{"compound": "C", "space_group": "R-3m", "method": "BEEF-vdW", "calculated band gap [eV]": 0.00, "experimental value": "C (diamond, Fd-3m): band gap = 5.5 eV"}
{"compound": "PdGeSe4", "space_group": "P2/m", "method": "r2SCAN+D3(BJ)", "electronic density of states near the Fermi level (within about 0.2 eV) [states/eV per atom]": 0.126}
{"compound": "Na3GaI4", "space_group": "I4/mmm", "method": "HSE06 hybrid DFT", "calculated Eg^dir [eV]": 2.764}
{"compound": "Ti2NbMo5", "space_group": "I4/mmm", "method": "PET-OMAD-S (machine-learned potential)", "cell volume per atom [Å3/atom]": 15.5}
{"compound": "B6NP4As", "space_group": "P3m1", "system": "at 5 GPa", "method": "PET-MAD-S 1.6 (machine-learned potential)", "cell volume per atom [Å3/atom]": 10.8}
{"compound": "NaCaIrH6", "space_group": "P4/nmm", "system": "+1.6% biaxial strain in the (001) plane, other dimensions held", "method": "HSE06 hybrid DFT", "calculated band gap [eV]": 4.77}
{"compound": "gahnite (ZnAl2O4)", "system": "+3% shear strain between [001] and [110]", "method": "MN12-SX", "calculated Eg^dir [eV]": 5.847}
{"compound": "W8Re", "space_group": "I4/mmm", "method": "PET-OMat-S (machine-learned potential)", "remark": "without LO-TO splitting", "top zone-centre optical mode [1/cm]": 200}
{"compound": "Hg5Se3Te2", "space_group": "Imm2", "method": "HSE06 hybrid DFT", "calculated band gap [eV]": 0.00}
{"compound": "Ni2Fe2Co3", "space_group": "R3m", "method": "r2SCAN meta-GGA", "cell volume per atom [Å3/atom]": 11.0}
{"compound": "TaTiMoPd", "space_group": "P4mm", "system": "+1.5% shear strain between [100] and [001]", "method": "r2SCAN meta-GGA", "average distance from each atom to its closest neighbor [Å]": 2.722, "shortest Mo–neighbor distance in the first coordination shell [Å]": 2.706, "maximum first-shell bond length around molybdenum [Å]": 3.224}
{"compound": "AgAl2AsSe2", "space_group": "I-4m2", "method": "MS0", "electron effective mass [m_0]": 0.19}